DFT results

| compound | space group | expt. | method | cell volume per atom [A^3/atom] |
|---|---|---|---|---|
| W7Ta | P-4m2 | - | GFN1-xTB (tight binding) | 17 |
| rock salt PbSe | Fm3̄m | volume = 28.71 Å³/atom (diffraction) | PBEsol | 28 |